Calculated properties

Within r2SCAN meta-GGA, BaLa2Rh (space group R-3m) is found to have a volume of 40.5 Å³/atom.
PaCrO4 (space group Pbcn) was studied in r²SCAN+U, where its electron mass (along a) equals 21 m_e and its electron mass (along c) equals 43 m_e.
Sc8NiAu2 (space group C2/m) was studied in r2SCAN meta-GGA, where its volume equals 21.0 Å³/atom.
KTl2UCl6 (space group C2/m) was studied in r²SCAN+U, where its mean Bader charge (K) equals 0.87 e, its mean Bader charge (Tl) equals 0.78 e, its mean Bader charge (U) equals 2.13 e and its mean Bader charge (Cl) equals -0.76 e.
Within r2SCAN meta-GGA, CuIrTiMg (space group F-43m) is found to have a permittivity at 633 nm (ε1) of 2.3 and a permittivity at 633 nm (ε2) of 21.
Within r2SCAN meta-GGA, TlCuUS4 (space group P21/m) is found to have a site moments (U) of 1.46 μB.
Within r2SCAN meta-GGA, Nb3Bi4LiO14 (space group C2/c) is found to have a volume of 13.7 Å³/atom. As measured, it has a volume of 13.56 Å³/atom (293 K, diffraction).
Within r²SCAN+rVV10, C15H15FN2O2 (space group P-1) is found to have a mean Bader charge (C) of 0.27 e, a mean Bader charge (H) of 0.11 e, a mean Bader charge (O) of -1.20 e, a mean Bader charge (N) of -1.32 e and a mean Bader charge (F) of -0.70 e.
AlY6Se4 (space group Cmcm) was studied in r²SCAN+rVV10, where its electrons per atom (filled shells, Y 4d) equals 2.1, its band centre from the Fermi level (filled shells, Y 4d) equals -2.74 eV, its electrons per atom (filled shells, Al 3p) equals 2.5, its band centre from the Fermi level (filled shells, Al 3p) equals -1.59 eV, its electrons per atom (filled shells, Se 4p) equals 4.6 and its band centre from the Fermi level (filled shells, Se 4p) equals -4.95 eV.
Within r²SCAN+rVV10, Bi3S4 (space group C2/m) is found to have a volume of 27.7 Å³/atom.
Within r²SCAN+rVV10, Ti2SbTe2 (space group R-3m) is found to have a states at the Fermi level per eV per atom of its element (Ti 3d) of 1.22, a states at the Fermi level per eV per atom of its element (Sb 5s) of 0.012, a states at the Fermi level per eV per atom of its element (Sb 5p) of 0.11, a states at the Fermi level per eV per atom of its element (Te 5s) of 0.010 and a states at the Fermi level per eV per atom of its element (Te 5p) of 0.19.
Li11Co2O8 (space group Pmm2) was studied in r²SCAN+U shifted to the HSE06 gap, where its refractive index at long wavelengths equals 1.75, its electronic permittivity equals 3.07, its refractive index at 589 nm equals 1.83, its birefringence at long wavelengths equals 0.041, its birefringence at 589 nm equals 0.071 and its onset of direct absorption at 1 per μm equals 2.19 eV.
Within r2SCAN meta-GGA, CuIr4Y2P3 (space group P-4m2) is found to have a states at the Fermi level per eV per atom of its element (Y 4d) of 0.38, a states at the Fermi level per eV per atom of its element (Ir 5d) of 0.29, a states at the Fermi level per eV per atom of its element (Cu 3d) of 0.13 and a states at the Fermi level per eV per atom of its element (P 3p) of 0.17.
Within r²SCAN+rVV10 shifted to the HSE06 gap, K4HCl2F (space group P2/m) is found to have an onset of direct absorption at 1 per μm of 5.68 eV, a calculated onset above band gap of 0.32 eV, an onset of direct absorption at 10 per μm of 5.84 eV, a direct absorption at 589 nm of 0.00 per μm and an efficiency of an ideal solar cell 0.5 μm thick by direct absorption of 0.0 %.
Eu2KSi4O10F (space group P2_1/c) was studied in r2SCAN meta-GGA, where its energy of formation equals -3.14 eV/atom.
Within r2SCAN meta-GGA, MoPd2Au2 (space group P-3m1) is found to have a quadrupole coupling size (Pd) of 77.2 MHz and a highest NQR line (Pd) of 23.2 MHz.
Within r2SCAN meta-GGA, Zn3Pd2La (space group P6/mmm) is found to have a reflectance (450 nm) of 42 %, a reflectance (550 nm) of 51 %, a reflectance (633 nm) of 67 % and a reflectance (650 nm) of 69 %.
WLi5O5 (space group C2/m) was studied in r²SCAN+U shifted to the HSE06 gap, where its calculated onset above band gap equals 0.70 eV, its onset of direct absorption at 10 per μm equals 2.86 eV, its direct absorption at 589 nm equals 0.35 per μm and its efficiency of an ideal solar cell 0.5 μm thick by direct absorption equals 12.0 %.
Within r²SCAN+rVV10, C24H10Br2F8N4 (space group P-1) is found to have a nearest neighbours (C–H) of 1.08 Å, a nearest neighbours (N–N) of 1.27 Å, a nearest neighbours (C–F) of 1.33 Å, a nearest neighbours (C–N) of 1.33 Å, a nearest neighbours (C–C) of 1.35 Å and a nearest neighbours (C–Br) of 1.89 Å.
HgRb2FrF6 (space group P2_1/c) was studied in r2SCAN meta-GGA, where its mean Bader basin volume (Fr) equals 40.7 Å³, its mean Bader basin volume (Rb) equals 27.0 Å³, its mean Bader basin volume (Hg) equals 16.3 Å³ and its mean Bader basin volume (F) equals 17.8 Å³.
Within r2SCAN meta-GGA, PdCu3Al4 (space group P4/mmm) is found to have an electrons per atom (filled shells, Pd 4d) of 9.4, a band centre from the Fermi level (filled shells, Pd 4d) of -4.51 eV, an electrons per atom (filled shells, Cu 3d) of 9.7, a band centre from the Fermi level (filled shells, Cu 3d) of -4.47 eV, an electrons per atom (filled shells, Al 3p) of 2.5 and a band centre from the Fermi level (filled shells, Al 3p) of -4.74 eV.
C14H16N2S4 (space group C2/c) was studied in r²SCAN+rVV10, where its distance to the next valence band equals 0.00 eV.
Within r²SCAN+rVV10, Lu2NCl3 (space group C2/m) is found to have an electron density of states mass of 1.5 m_e, an effective density of conduction states at 300 K of 4.6e+19 per cm³, a distance to the next conduction band of 1.44 eV, a hole mass of 2.6 m_e, a hole density of states mass of 8.1 m_e and an effective density of valence states at 300 K of 5.8e+20 per cm³.
lithium hafnate (Li2HfO3) (space group C2/c) was studied in r2SCAN meta-GGA, where its elastic constant (C46) equals -23.0 GPa.
Within r²SCAN+rVV10 shifted to the HSE06 gap, Bi3SbTe6 (space group P2_1/m) is found to have a refractive index at long wavelengths of 4.61, an electronic permittivity of 21.2, a refractive index at 589 nm of 5.86, a birefringence at long wavelengths of 0.607, a birefringence at 589 nm of 1.506 and an onset of direct absorption at 1 per μm of 1.06 eV.
magnesium orthoarsenate (Mg3(AsO4)2) (space group Cmce) was studied in r2SCAN meta-GGA, where its distance to the next valence band equals 0.00 eV.
Within r2SCAN meta-GGA, AuPd3Sr2Ge4 (space group P-4m2) is found to have a width of hyperbolic range of 0.00 eV and a mean interband ε2 from 800 to 2500 nm of 36.
Within r²SCAN shifted to the HSE06 gap, AgCd2AlS4 (space group I-42m) is found to have a refractive index at long wavelengths of 2.27, an electronic permittivity of 5.13, a refractive index at 589 nm of 2.39, a birefringence at long wavelengths of 0.027, a birefringence at 589 nm of 0.018 and an onset of direct absorption at 1 per μm of 2.61 eV.
In2Tl3RbBr6 (space group C2/m) was studied in HSE06 hybrid DFT, where its calculated band gap equals 2.63 eV.
sodium tetrachlorocobaltate (Na2CoCl4) (space group Pnma) was studied in r²SCAN+U, where its volume equals 25.1 Å³/atom.
CoFe2V (space group F-43m) was studied in r2SCAN meta-GGA, where its reflectance (450 nm) equals 57 %, its reflectance (550 nm) equals 59 %, its reflectance (633 nm) equals 56 % and its reflectance (650 nm) equals 55 %.
AlIrSrSi2 (space group I-4m2) was studied in r2SCAN meta-GGA, where its interband ε2 (0.5 eV) equals 27, its interband ε2 (0.75 eV) equals 20, its interband ε2 (1 eV) equals 17, its interband ε2 (1.25 eV) equals 27, its interband ε2 (1.5 eV) equals 20 and its interband ε2 (2 eV) equals 19.